First-principles data

compound & symmetry & system & functional & remark & calculated E$_g$ [eV] & measured \\
\hline
NiPdAs & P$\bar{6}$2m & - & HSE12s & - & 0.0 & - \\
AgSrI$_2$Br & C2 & - & PBEsol+D3(BJ) & - & 2.8 & - \\
AuPt2Zn & I-4m2 & - & vdW-DF3-opt1 & - & 0.0 & - \\
MoGeSi & C2/m & - & OFR2 & - & 0.0 & - \\
GeSnO$_4$ & Cc & - & HSE06 & - & 4.4 & - \\
LaBaF$_5$ & C2/c & - & DD-r2SCANH+SOC & - & 12.0 & - \\
Mo$_3$S$_4$Se$_2$ & Cm & - & optB88-vdW & - & 0.0 & - \\
Zr2TiSe4S2 & C2/m & - & HISS & - & 1.1 & - \\
AlPdZrLi & F$\bar{4}$3m & - & PBEsol+SOC & - & 0.8 & - \\
InKO$_2$ & P6$_3$/mmc & +2% biaxial strain in the (11-20) plane & HSE06 & - & 3.5 & - \\
Al$_2$Ca$_3$As$_4$ & C2/c & +2.4% biaxial strain in the (010) plane, other dimensions held & HSE06 & - & 1.8 & - \\
α-quartz SiO2 & P3221 & +1.5% uniaxial strain along [0001] & SOGGA11-X & - & 9.6 & unstrained SiO2 (quartz, P3121): band gap 9.0 eV (approximate) \\
PbAg$_2$SrCl$_6$ & R$\bar{3}$ & +1.5% uniaxial strain along [1-100] & MN12-SX & doubtful: the k-points may have missed a band edge, or a crossing of bands & 4.6 & - \\
Ga3PSb2 & Pmm2 & - & CAM-B3LYP & - & 2.9 & - \\
B$_2$NAs & R3m & - & HSE06 & doubtful & 0.3 & - \\
MgKRbGeO$_4$ & I$\bar{4}$ & - & DSH & - & 7.6 & - \\
Ag$_3$As$_{11}$ & Cm & +1% biaxial strain in the (001) plane & DSH & - & 0.9 & - \\
TeO$_2$ (tellurium dioxide) & Fdd2 & - & HSE06 & - & 4.5 & TeO2 (α, P41212): optical gap 3.75 eV \\
TiSr$_6$O$_8$ & Fm$\bar{3}$m & - & DD-PBE0+SOC & - & 5.7 & - \\
Heusler Co2MnGa & Fm-3m & +0.8% uniaxial strain along [110] & HSE06 & - & 0.0 & unstrained Co2MnGa (Fm-3m): band gap 0 eV (a metal, no gap) \\
stannite-type CdCu$_2$GeTe$_4$ & - & at 1 GPa & r2SCAN0 & doubtful & 1.5 & - \\
GaSbSe & Pm & - & HSE06+D3(BJ) & - & 1.4 & - \\
SnCuAg & Amm2 & - & HISS & - & 0.0 & - \\
Zn$_6$Se$_2$TeS$_3$ & P1 & - & DD-r2SCANH & - & 2.9 & - \\